compound, symmetry, case, functional, remark, result, expt.
orthorhombic ditantalum pentoxide, Pmmn, -, r²SCAN+SOC, -, computed widest gap near the Fermi level 2.840 eV; computed gap between filled and empty levels 2.840 eV, Ta2O5 (phase not stated): band gap 3.9 eV
SiGe, P3m1, -, HSE06@PBE, -, computed widest gap near the Fermi level 0.868 eV; computed gap between filled and empty levels 0.868 eV, "Si0.5Ge0.5 (alloy, amorphous): optical gap 1.45 eV (film, hydrogenated a-Si,Ge:H, about 50 at.% Ge, glow discharge, Tauc plot)"
orthorhombic CuGeO3, Pmma, "Pt substituting for Cu, 1 in 6", HISS, not the ground state, computed widest gap near the Fermi level 3.731 eV; computed gap between filled and empty levels 3.731 eV; net spin moment of the cell 5 μB; largest spin moment on one atom 0.810 μB, "undoped CuGeO3 (orthorhombic chain germanate, Pmma): band gap 3.5 eV (optical absorption)"
Sn4PtS10, P-3m1, "Se substituting for S (site 3 of 5), 1 in 30", r²SCAN+rVV10, -, computed widest gap near the Fermi level 1.045 eV; computed gap between filled and empty levels 1.045 eV, -